First-principles data

r2SCAN gives Ti4CN3 [Cmmm] (+2% biaxial strain in the (001) plane) a first-shell Ti bond distance (max.) of 2.211 angstrom and a strain perpendicular to the (001) plane of -1.035 %. LAK predicts that CaCu5-type LaCu5 has a DOS near EF (about ±0.2 eV) of 0.644 states/eV per atom. PET-OMat-S (machine-learned potential) gives ZrW3N4 [C2/m] an E_form of -0.4 eV atom⁻¹. PBEsol gives ZrW3Si4 [Pmm2] an a-axis length of 3.093 angstrom, a unit-cell parameter b of 7.660 angstrom, a cell parameter along the c axis of 5.176 angstrom, a density ρ of 10.23 g/cm^3, a mean nearest-neighbour distance of 2.547 angstrom and a shortest W–neighbor distance in the first coordination shell of 2.489 angstrom. PET-OMat-S (machine-learned potential) gives NaLiAu2Te2 [P-3m1] a mean atomic volume of 26 Å³/atom. PBEsol predicts that a two-dimensional (2D) nanosheet of HfZrSnSe6 has an EA of 5.3 eV. MACE-MPA-0+D3(BJ) (machine-learned potential) gives Zr3TiO6Se2 [Pm] a mean atomic volume of 15 Å³/atom. PBEsol gives CaCu5-type YCo5 (-1% biaxial strain in the (0001) plane) an a-axis length of 4.778 angstrom, a cell parameter along the c axis of 3.925 angstrom, a density ρ of 8.206 g/cm^3, a mean nearest-neighbour distance of 2.454 angstrom, a shortest Y–neighbor distance in the first coordination shell of 2.759 angstrom and a first-shell Y bond distance (max.) of 3.092 angstrom. In experiments on unstrained YCo5 (P6/mmm), a = 4.914, c = 3.982 Å (diffraction) and the density is 7.6 g/cm³ (X-ray density). rev-vdW-DF2 gives GeGa4Te7 [P-3m1] a DOS near EF (about ±0.4 eV) of 0.463 states/eV per atom. PBE gives BaCaHf2O6 [Pmm2] (on the lattice of BaCaTi2O6) a lowest zone-centre optic mode frequency (negative when imaginary) of 89.68 cm^-1, an average high-frequency dielectric constant of 4.413 and a n∞ (orientational average) of 2.101. revPBE predicts that ordered Ga1.5Al0.5O3 [Cm] has a computed min. direct gap of 2.571 eV. Experiment gives Ga1.5Al0.5O3 (alloy, monoclinic beta, C2/m) a band gap of 5.15 eV (film, XPS energy loss onset). LDA predicts that Ga2CS [P3m1] has a mean atomic volume of 16 Å³/atom. PBE gives NaLaFeTaO6 [F-43m] a magnetization M of 0.5 μB/atom. PBE predicts that NdNi2Ge2 [I4/mmm] has a DOS near EF (about ±0.2 eV) of 1.964 states/eV per atom, a spin polarization near EF of 56.88 % and a largest on-site spin moment of 3.080 μB. LDA gives HfTi3O8 [P2/m] (remark: doubtful: it includes the strain energy of another functional's geometry) an E_form of -3.5 eV atom⁻¹. PBEsol gives IrCoAl2 [P4/mmm] (+2% uniaxial strain along [110], other dimensions held) a magnetization M of 0.1 μB/atom. r2SCAN gives TaNbAs2 [R-3m] an E_form of -0.2 eV atom⁻¹. PET-OMat-S (machine-learned potential) gives cubic CsPbCl3 an E_form of -1.7 eV atom⁻¹. PBE predicts that Y2ScInN4 [R3m] (-4.5% biaxial strain in the (0001) plane, other dimensions held) has a harmonic mean of the directional hole effective masses of 0.422 mₑ, an E(ε) − E(0) of 80.57 meV atom⁻¹ and a half-trace of the in-plane stress tensor (compression negative) of -23.23 GPa. r2SCAN+D3(BJ) gives CsAu3PCl [P3m1] (remark: doubtful: it relaxed to a cell whose proportions differ from the given one's by over 8%) an electron band mass of 0.20 mₑ. HSE06 predicts that AlBP2 [P3m1] has a computed min. direct gap of 1.746 eV. PBE predicts that GeSSe [Cc] (-2% uniaxial strain along [001]) has an a-axis length of 8.318 angstrom, a unit-cell parameter b of 8.528 angstrom, a cell parameter along the c axis of 6.045 angstrom, a density ρ of 3.732 g/cm^3, a mean nearest-neighbour distance of 2.302 angstrom and a shortest Se–neighbor distance in the first coordination shell of 2.393 angstrom. In experiments on unstrained GeSSe (β), the density is 3.6 g/cm³ (phase obtained by shock compression). MACE-MPA-0 (machine-learned potential) predicts that In2GaAlO6 [Cm] has a lowest zone-centre optic mode frequency (negative when imaginary) of 32.68 cm^-1. CHGNet 0.3.0 (machine-learned potential) gives Gd2SiMoO8 [I-4] (+1.5% biaxial strain in the (001) plane, other dimensions held) an E(ε) − E(0) of 5.092 meV atom⁻¹ and a half-trace of the in-plane stress tensor (compression negative) of 4.397 GPa.